Calculated properties

| compound | space group | method | mean atomic volume [Å3/atom] | lab value |
|---|---|---|---|---|
| BaSiN2 | I-42d | TPSS | 14.5 | BaSiN2 (Cmce): volume 15.09 Å³/atom (150 K, diffraction) |